First-principles data

L10 CoPt (space group P4/mmm, no. 123)
functional: GGA-PBE
magnetic moment per atom: 1.14 μB/atom
observed: net moment 1.2 μB/atom

trigonal ordered W0.75Mo0.25SSe (space group P3m1, no. 156), +1.2% [1-100] uniaxial strain
functional: PBE+D3(BJ)
unit-cell parameter a: 3.241 Å
c-axis length: 24.88 Å
crystal density: 8.069 g/cm3
⟨dNN⟩: 2.460 Å
smallest first-neighbour distance of tungsten: 2.413 Å
first-shell W bond distance (max.): 2.540 Å

trigonal ScInAlN3 (space group P3m1, no. 156), (0001)-plane biaxial strain: +1%
functional: GGA-PBEsol
average volume per atom: 10.9 Å³ per atom

RuRhCo2 (space group C2/m)
functional: PET-OMat-S (machine-learned potential)
compression modulus: 180 GPa

orthorhombic ordered Hf0.125Ti0.875Si (space group Pmmm, no. 47), +1.6% strain along the [010] axis, no transverse cell relaxation
functional: GGA-PBE
calculated energy band gap: 0.00 eV

trigonal RuCoNiAl6 (space group P-3m1, no. 164), (0001)-plane biaxial strain: +2%
functional: GGA-PBEsol
average volume per atom: 15.6 Å³ per atom

CdI2-type SnSe2, at 1 GPa
functional: DFT-LDA
remark: doubtful: the gap is so narrow that the bands may be crossed or inverted
calculated energy band gap: 0.03 eV
observed: SnSe2 (trigonal, P-3m1) at ambient pressure: band gap 0.97 eV

tetragonal TaSbO5 (space group I4mm, no. 107)
functional: HSE
calculated energy band gap: 3.50 eV

cubic K2SnCl6 (space group Fm-3m, no. 225), (001)-plane biaxial strain: +0.75%
functional: GGA-PBE
remark: without LO-TO splitting
highest phonon wavenumber at q = 0 (without LO–TO splitting): 293 cm-1
observed: unstrained K2SnCl6 (Fm-3m): highest zone-centre phonon 322 cm⁻¹ (powder, Raman spectroscopy)

monoclinic IrNi3GeSi3 (space group Pm, no. 6), (001)-plane biaxial strain: -0.75%
functional: PET-MAD-S 1.6 (machine-learned potential)
E_strained − E_unstrained: 1.225 meV per atom
mean in-plane stress (negative in compression): -2.055 GPa

rock-salt ScN (space group Fm-3m), +2.4% uniaxial strain along [110]
functional: DFT-LDA
average volume per atom: 11.1 Å³ per atom
observed: unstrained ScN (Fm-3m): volume 10.94 Å³/atom (diffraction)

orthorhombic Sr2ScNbO6 (space group Amm2, no. 38), (010)-plane biaxial strain: +3%
functional: WC
remark: doubtful
harmonic mean of the directional hole effective masses: 1.473 mₑ

orthorhombic SnZrTi2O8 (space group Pmm2, no. 25)
functional: RPBE
harmonic mean of the directional hole effective masses: 1.182 mₑ

AlBP2 (space group P3m1)
functional: DFT-LDA
DOS near EF (about ±0.4 eV): 0.309 states/eV per atom

Eu3FeO (space group Pm-3m), -1% biaxial strain in the (110) plane
functional: PET-OMat-S (machine-learned potential)
E_strained − E_unstrained: 1.398 meV per atom
mean in-plane stress (negative in compression): -0.873 GPa

orthorhombic NaNO2 (space group Imm2, no. 44), +2% strain along the [010] axis, no transverse cell relaxation
functional: GGA-PBE
lowest optical phonon frequency at Γ (imaginary shown as negative): 118.8 cm-1
direction-averaged optical dielectric constant: 2.186
zero-frequency electronic refractive index (directional average): 1.478
observed: unstrained NaNO2 (Imm2): refractive index 1.6547 (single crystal, at 576.2 nm, greatest principal value)

orthorhombic Mg3Cu5 (space group C222, no. 21), +2% [001] uniaxial strain
functional: EAM (force field)
remark: doubtful: it relaxed to a cell whose proportions differ from the given one's by over 8%
E_strained − E_unstrained: 0.715 meV per atom
uniaxial tensile stress (negative in compression): 0.605 GPa

TiCo6Ge3Si3 (space group P3m1), -3% biaxial strain in the (0001) plane
functional: GGA-PBEsol
average volume per atom: 11.4 Å³ per atom

rhombohedral Fe2Co3Pt3 (space group R-3m, no. 166)
functional: GGA-PBEsol
magnetic moment per atom: 1.51 μB/atom

monoclinic PbGeBr4 (space group C2/m, no. 12), with the lattice vectors of PbGeCl4
functional: WC
electron effective mass m*: 0.33 mₑ

W3ZrO8 (space group P2/m)
functional: GGA-PBE
compression modulus: 251 GPa

KAuS (space group Cmcm), -2.4% uniaxial strain along [001], other dimensions held
functional: PBEsol0
calculated lowest direct bandgap: 3.507 eV

orthorhombic Na2ZnGe (space group Cmcm, no. 63)
functional: revPBE
average volume per atom: 24.5 Å³ per atom
observed: volume 23.45 Å³/atom (167 K, diffraction)

orthorhombic ordered Ge0.75Si0.25O2 (space group Cmmm, no. 65), (001)-plane biaxial strain: +2%
functional: GGA-PBEsol
unit-cell parameter a: 6.286 Å
lattice parameter b: 6.309 Å
c-axis length: 5.614 Å
crystal density: 5.578 g/cm3
⟨dNN⟩: 1.836 Å
smallest first-neighbour distance of germanium: 1.869 Å

rhombohedral ordered In0.75Al0.25P0.5As0.5 (space group R3m, no. 160), +0.75% [1-100] uniaxial strain
functional: GGA-PBE
average volume per atom: 26.5 Å³ per atom

Ba2HfPbO6 (space group P4/mmm)
functional: MACE-MPA-0 (machine-learned potential)
average volume per atom: 15.6 Å³ per atom

rhombohedral ScGaAlInO6 (space group R3, no. 146), -0.75% [0001] uniaxial strain
functional: DFT-LDA
calculated energy band gap: 3.33 eV

paraelectric CsH2PO4, (001)-plane biaxial strain: -0.75%
functional: PET-MAD-S 1.6 (machine-learned potential)
E_strained − E_unstrained: 0.327 meV per atom
mean in-plane stress (negative in compression): -0.491 GPa

orthorhombic tridymite (SiO2) (space group C222_1, no. 20), +1.5% [010] uniaxial strain
functional: GGA-PBEsol
remark: doubtful
harmonic mean of the directional hole effective masses: 2.564 mₑ

TaSiC2 (space group P3m1), P3m1 order with 25% unlike pairs
functional: PET-OMAD-S (machine-learned potential)
average volume per atom: 12.2 Å³ per atom

Co5AuSn2 (space group Amm2)
functional: PET-OMat-S (machine-learned potential)
average volume per atom: 14.0 Å³ per atom

Mg14AgSb (space group P-6m2), -2% uniaxial strain along [0001]
functional: r²SCAN
DOS near EF (about ±0.4 eV): 0.358 states/eV per atom
uniaxial tensile stress (negative in compression): -1.758 GPa